| compound | space group | case | theory | remark | calculated smallest direct gap [eV] | measured |
|---|---|---|---|---|---|---|
| ordered CdS0.5Se0.5 | No. 6 | -0.5% uniaxial strain along [100] | HSE06@PBE | - | 1.633 | - |
| ordered AlTa0.5Nb0.5O4 | No. 8 | - | HSE06@PBE | - | 5.038 | - |
| Ge3ZrO8 | No. 38 | - | HSE06@PBE | - | 3.659 | - |
| wurtzite SnC | P63mc | - | DFT (LDA) | - | 1.026 | - |
| Ba3BPO3 | No. 194 | - | DFT (LDA) | - | 1.579 | - |
| ZrSe3 | No. 11 | +2% uniaxial strain along [010], other dimensions held | r2SCAN+D3(BJ) | - | 1.096 | - |
| CaSO4 | No. 216 | - | DFT-PBEsol | - | 5.159 | - |
| ordered Sc0.75Al0.25N | No. 47 | - | HSE03 | - | 1.148 | - |
| La4N3F3 | No. 10 | - | HSEsol | - | 2.036 | - |
| Pb2HfSnO6 | P4/mmm | at 5 GPa | PBE0@PBE | - | 4.325 | - |
| Cd2SeTe | P3m1 | +0.8% biaxial strain in the (0001) plane | HSE06@PBE | - | 0.838 | - |
| ordered PbHf0.5Zr0.5O3 | No. 123 | on the lattice of Pb2HfTiO6 | DFT-PBEsol | - | 2.294 | - |
| GeHfO3 | No. 221 | - | DFT-r2SCAN | - | 2.163 | - |
| ordered Si0.125Ge0.875 | No. 156 | - | GFN1-xTB (tight binding) | doubtful: the gap is so narrow that the bands may be crossed or inverted | 0.100 | - |
| Hf3ZrSe8 | P-42m | - | HSE06@PBE | - | 1.287 | - |
| 1T-HfS2 | P-3m1 | +1.6% biaxial strain in the (0001) plane, other dimensions held | HSE06@PBE | - | 2.865 | - |
| erniggliite (Tl2As2SnS6) | - | - | GW (G0W0 from PBE) | - | 1.888 | band gap = 1.68 eV (powder, diffuse reflectance) |
| GeSi11 | No. 5 | - | DFT-PBEsol | - | 0.556 | - |
| Sn2S3Se | P3m1 | - | HSE06@PBE | - | 1.735 | - |
| GaScO3 | No. 62 | +1.5% uniaxial strain along [001] | optB88-vdW | - | 3.955 | - |
| MgCd3O4 | P3m1 | - | DFT-PBE | - | 0.210 | - |
| TaLiO3 | No. 15 | - | PBE0@PBE | - | 6.808 | TaLiO3 (R3c): smallest direct gap = 4.9 eV (298 K) |
| GeSi3 | P3m1 | +2.4% biaxial strain in the (0001) plane | GLLB-SC | - | 0.507 | - |
| rock salt LiF | - | at 5 GPa | GW (G0W0 from PBE) | - | 14.34 | LiF (Fm-3m) at ambient pressure: band gap = 13.6 eV (direct) |